* cubic Mg3 Te4 Zn1 (P-43m, cubic): HSE06 hybrid DFT calculated smallest direct band-gap energy Eg,dir 2.77 eV, calculated band gap in the presence of spin-orbit coupling 2.48 eV
* tetragonal Al3 Ru1 (P4_2/mnm, tetragonal): HSE06 hybrid DFT calculated smallest direct band-gap energy Eg,dir 1.23 eV
* monoclinic Cd1 Cu2 Ge1 Se2 Te2 (C2, monoclinic): HSE06 hybrid DFT calculated smallest direct band-gap energy Eg,dir 0.75 eV
* tetragonal Be2 Ge1 N4 Si1 (I-4, tetragonal): HSE06 hybrid DFT calculated smallest direct band-gap energy Eg,dir 4.83 eV
* rhombohedral Ag3 Cl6 Sc1 (R-3, rhombohedral): HSE06 hybrid DFT calculated smallest direct band-gap energy Eg,dir 4.47 eV, calculated band gap in the presence of spin-orbit coupling 4.31 eV, calculated density 3.97 g/cc, ΔE vs. competing phases 20 meV/atom
* triclinic Al1 Gd3 O6 (P-1, triclinic): HSE06 hybrid DFT calculated smallest direct band-gap energy Eg,dir 4.82 eV, calculated band gap in the presence of spin-orbit coupling 4.79 eV
* MgIn2GeN4 (I-42m): HSE06 hybrid DFT calculated smallest direct band-gap energy Eg,dir 1.97 eV
* monoclinic Mo1 O12 P3 Ti1 (Cc, monoclinic): HSE06 hybrid DFT calculated smallest direct band-gap energy Eg,dir 1.82 eV
* tetragonal Cu1 In1 Se4 Sn1 (I-4, tetragonal): HSE06 hybrid DFT calculated smallest direct band-gap energy Eg,dir 1.31 eV, calculated band gap in the presence of spin-orbit coupling 1.21 eV; vs expt.: Cu1 In1 Se4 Sn1 (tetragonal): band gap = 0.71 eV
* trigonal In2 S4 Se1 Sr2 (P-3m1, trigonal): HSE06+D3 calculated smallest direct band-gap energy Eg,dir 0.96 eV, calculated band gap in the presence of spin-orbit coupling 0.84 eV, calculated density 4.24 g/cc, ΔE vs. competing phases 114 meV/atom
* trigonal O3 Ra1 Sr2 (P-3m1, trigonal): HSE06 hybrid DFT calculated smallest direct band-gap energy Eg,dir 4.00 eV
* monoclinic Cd1 Te3 Zn2 (Cc, monoclinic): HSE06 hybrid DFT calculated smallest direct band-gap energy Eg,dir 1.94 eV
* monoclinic Mg2 Na3 O6 Sb1 (C2/m, monoclinic): HSE06 hybrid DFT calculated smallest direct band-gap energy Eg,dir 5.35 eV
* orthorhombic Cd2 Hg1 S3 (Imm2, orthorhombic): HSE06 hybrid DFT calculated smallest direct band-gap energy Eg,dir 1.48 eV
* monoclinic Ag2 Al2 S1 Te3 (C2, monoclinic): HSE06 hybrid DFT calculated smallest direct band-gap energy Eg,dir 2.16 eV
* rhombohedral Bi1 Sc1 Te3 (R3m, rhombohedral): HSE06 hybrid DFT calculated smallest direct band-gap energy Eg,dir 1.44 eV, calculated band gap in the presence of spin-orbit coupling 0.00 eV
* In2TiO5 (Pnma): HSE06 hybrid DFT calculated smallest direct band-gap energy Eg,dir 3.77 eV, calculated band gap in the presence of spin-orbit coupling 3.74 eV, calculated density 6.28 g/cc, ΔE vs. competing phases 9 meV/atom; vs expt.: density = 6.25 g/cm³ (measured density)
* monoclinic Au1 Rb1 S3 (C2/c, monoclinic): HSE06 hybrid DFT calculated smallest direct band-gap energy Eg,dir 2.95 eV
* Be2Sn2As3P (C2): HSE06 hybrid DFT calculated smallest direct band-gap energy Eg,dir 1.55 eV
* rhombohedral Sb1 Sc1 Te3 (R3m, rhombohedral): HSE06 hybrid DFT calculated smallest direct band-gap energy Eg,dir 1.03 eV
* murdochite-type Ni6MnO8: HSE06 hybrid DFT calculated smallest direct band-gap energy Eg,dir 3.67 eV
* triclinic O4 Sb1 Sm1 (P-1, triclinic): r²SCANh (remark: 4f levels left out) calculated smallest direct band-gap energy Eg,dir 4.26 eV
* monoclinic Al2 Ga1 N3 (Cm, monoclinic): HSE06 hybrid DFT calculated smallest direct band-gap energy Eg,dir 4.71 eV, calculated band gap in the presence of spin-orbit coupling 4.71 eV, calculated density 4.28 g/cc, ΔE vs. competing phases 6 meV/atom; vs expt.: Al2 Ga1 N3 (alloy, P63mc): band gap = 4.87 eV (film, optical transmittance and reflectance)
* cubic Hg1 Mg3 Te4 (P-43m, cubic): HSE06 hybrid DFT calculated smallest direct band-gap energy Eg,dir 1.95 eV, calculated band gap in the presence of spin-orbit coupling 1.66 eV